Simulation summary

Task: estimate the PBE result for rutile TiO2 (space group P4_2/mnm).
Answer: mean electronic relative permittivity 7.685 and long-wavelength refractive index (mean over directions) 2.772
Measurements on it find an electronic permittivity of 7.33 (rutile, low temperature) and a refractive index of 2.71 (rutile, average).

Q: What does PBE give for Cs2Na2TeS (space group P2_1/m) (superlattice with a 2 + 2 repeat)?
A: The mean electronic relative permittivity is 4.131 and the long-wavelength refractive index (mean over directions) is 2.032.

Q: What does PBEsol give for AlGaN2 (space group P3m1) (superlattice with a 1 + 1 repeat)?
A: The mean electronic relative permittivity is 5.127, the long-wavelength refractive index (mean over directions) is 2.264 and the birefringence (extraordinary less ordinary index) is 0.038.
In experiments on Al0.5Ga0.5N (alloy, P63mc), the electronic permittivity is 4.4 (film, in the basal plane, infrared ellipsometry).

Task: estimate the PBEsol result for Pb2HfZrO6 (space group P4mm) (superlattice with a 1 + 1 repeat).
Answer: mean electronic relative permittivity 6.166, long-wavelength refractive index (mean over directions) 2.483 and birefringence (extraordinary less ordinary index) -0.076

Task: estimate the PBE result for InAlGaN3 (space group Pmm2) (superlattice with a 1 + 1 repeat) (remark: doubtful).
Answer: mean electronic relative permittivity 6.447

Q: What does PBEsol give for GaBP2O8 (space group P-4) (superlattice with a 1 + 1 repeat)?
A: The mean electronic relative permittivity is 2.589, the long-wavelength refractive index (mean over directions) is 1.609 and the birefringence (extraordinary less ordinary index) is 0.037.

Task: estimate the PBEsol result for Th2N2BrCl (space group P4mm) (1 + 1 superlattice).
Answer: mean electronic relative permittivity 6.355, long-wavelength refractive index (mean over directions) 2.521 and birefringence (extraordinary less ordinary index) -0.171

Task: estimate the PBE+D3(BJ) result for MoSSe (space group P6_3mc).
Answer: mean electronic relative permittivity 13.73 and long-wavelength refractive index (mean over directions) 3.705

Task: estimate the PBE result for hexagonal La2O3 (space group P-3m1).
Answer: mean electronic relative permittivity 4.754
As measured, La2O3 (P-3m1) has an electronic permittivity of 4 (refractive index squared).

Q: What does PBEsol give for LiCuClBr (space group Pm) (superlattice with a 1 + 1 repeat)?
A: The mean electronic relative permittivity is 3.918 and the long-wavelength refractive index (mean over directions) is 1.980.

Q: What does AM05 give for Cs2IBr (space group P4/mmm) (superlattice with a 1 + 1 repeat)?
A: The mean electronic relative permittivity is 3.111, the long-wavelength refractive index (mean over directions) is 1.764 and the birefringence (extraordinary less ordinary index) is 0.009.

Q: What does PBEsol give for InBr (space group Cmcm) (remark: doubtful)?
A: The mean electronic relative permittivity is 8.883 and the long-wavelength refractive index (mean over directions) is 2.981.
Experiment gives it an electronic permittivity of 6.5.